First-principles data

At the r²SCAN level, Cd$_2$OS in Cm shows an isotropic average of the electronic dielectric tensor of 6.16.
At the r²SCAN level, Nb$_2$Ba$_5$O$_{10}$ in Cmc2$_1$ shows an isotropic average of the electronic dielectric tensor of 4.06.
According to r²SCAN, AgO in P21/c has an isotropic average of the electronic dielectric tensor of 19.57.
At the r²SCAN level, AlTlO$_2$ in Fd$\bar{3}$m shows an isotropic average of the electronic dielectric tensor of 4.87.
At the r²SCAN level, LaY$_3$B$_4$O$_{12}$ in R32 shows an isotropic average of the electronic dielectric tensor of 3.18.
According to r²SCAN, Cu$_2$BiLaO$_2$Se$_2$ in P4mm has an isotropic average of the electronic dielectric tensor of 10.31.
According to r2SCAN+rVV10 and r2SCAN, AgZnInSe3 in Cm has an isotropic average of the electronic dielectric tensor of 7.80.
According to r2SCAN+rVV10 and r2SCAN, Cd2SnSiAs4 in I-4 has an isotropic average of the electronic dielectric tensor of 12.61.
At the r²SCAN level, InRh$_2$Nb$_2$Sb in I$\bar{4}$2d shows an isotropic average of the electronic dielectric tensor of 22.64.
According to r²SCAN, Ba3Nb6Si4O26 in P-62m has an isotropic average of the electronic dielectric tensor of 4.23.
According to r2SCAN+rVV10 and r2SCAN, Ge$_2$As$_2$Se$_5$ in P$\bar{3}$m1 has an isotropic average of the electronic dielectric tensor of 36.53.
At the r²SCAN level, BaAgGaF6 in P312 shows an isotropic average of the electronic dielectric tensor of 2.23.
At the r2SCAN+rVV10 and r2SCAN level, In$_5$As$_3$S$_3$ in Pmm2 shows an isotropic average of the electronic dielectric tensor of 8.14.
According to r²SCAN, Cu2O3 in Fdd2 has an isotropic average of the electronic dielectric tensor of 14.84.
Measurements on InCuS2 (I-42d) find an electronic permittivity of 6.3 (chalcopyrite, from refractive index squared). According to r²SCAN, chalcopyrite InCuS$_2$ has an isotropic average of the electronic dielectric tensor of 9.19.
At the r²SCAN level, VY$_3$O$_7$ in C222$_1$ shows an isotropic average of the electronic dielectric tensor of 5.22.
At the r²SCAN level, RhAg$_4$F$_7$ in F$\bar{4}$3m shows an isotropic average of the electronic dielectric tensor of 3.47.
According to r2SCAN+rVV10 and r2SCAN, ZnBa$_2$P$_2$ in Cmc2$_1$ has an isotropic average of the electronic dielectric tensor of 8.76.
Measurements on BiSbO4 (C2/c) find a static permittivity of 20.1 (powder, dielectric measurement at 1 MHz). At the r²SCAN level, kyawthuite (BiSbO$_4$) in C2/c shows an isotropic average of the electronic dielectric tensor of 5.00, an average total dielectric constant (electronic + ionic) of 19.5, an average polar phonon energy of 58 meV and a mean energy of the phonon modes ⟨E$_{ph}$⟩ of 44 meV.
At the r²SCAN level, Nb$_2$Ba$_4$O$_9$ in P$\bar{3}$m1 shows an isotropic average of the electronic dielectric tensor of 4.06.
At the r²SCAN level, CaRb$_2$H$_4$ in I4/mmm shows an isotropic average of the electronic dielectric tensor of 2.80, an average total dielectric constant (electronic + ionic) of 8.5, an average polar phonon energy of 83 meV and a mean energy of the phonon modes ⟨E$_{ph}$⟩ of 53 meV.
At the r²SCAN level, HfSe$_3$ in P2$_1$/m shows an isotropic average of the electronic dielectric tensor of 9.30, an average total dielectric constant (electronic + ionic) of 12.5, an average polar phonon energy of 22 meV and a mean energy of the phonon modes ⟨E$_{ph}$⟩ of 18 meV.
According to r²SCAN, stannite HgCu$_2$GeS$_4$ has an isotropic average of the electronic dielectric tensor of 10.54.
At the r²SCAN level, Cu2CdGeTeS3 in Cm shows an isotropic average of the electronic dielectric tensor of 9.58.
Experiment gives WO3 (P21/c) an electronic permittivity of 5 (300 K). According to r²SCAN, WO3 in P63cm has an isotropic average of the electronic dielectric tensor of 4.74.
At the r²SCAN level, ordered CuIn$_{0.5}$Al$_{0.5}$Se$_2$ in I$\bar{4}$2m shows an isotropic average of the electronic dielectric tensor of 8.74.
In experiments on SnSe (Pnma), the electronic permittivity is 18 (single crystal, along b, 295 K, far-infrared reflectance) and the static permittivity is 45 (orthorhombic, distorted NaCl). According to r²SCAN, α-SnSe has an isotropic average of the electronic dielectric tensor of 15.10, an average total dielectric constant (electronic + ionic) of 30.3, an average polar phonon energy of 22 meV and a mean energy of the phonon modes ⟨E$_{ph}$⟩ of 13 meV.
At the r²SCAN level, ordered BaZr$_{0.75}$Ti$_{0.25}$O$_3$ in I4mm shows an isotropic average of the electronic dielectric tensor of 4.77.
At the r2SCAN+rVV10 and r2SCAN level, stannite SnCdAg$_2$S$_4$ shows an isotropic average of the electronic dielectric tensor of 6.94.
At the r2SCAN+rVV10 and r2SCAN level, MgHg2CdSe4 in I-42m shows an isotropic average of the electronic dielectric tensor of 7.71.
At the r²SCAN level, ordered PtSe$_{0.25}$S$_{0.75}$ in P$\bar{4}$m2 shows an isotropic average of the electronic dielectric tensor of 13.19.
According to r²SCAN, Ca3Zr2O7 in Cmcm has an isotropic average of the electronic dielectric tensor of 3.99.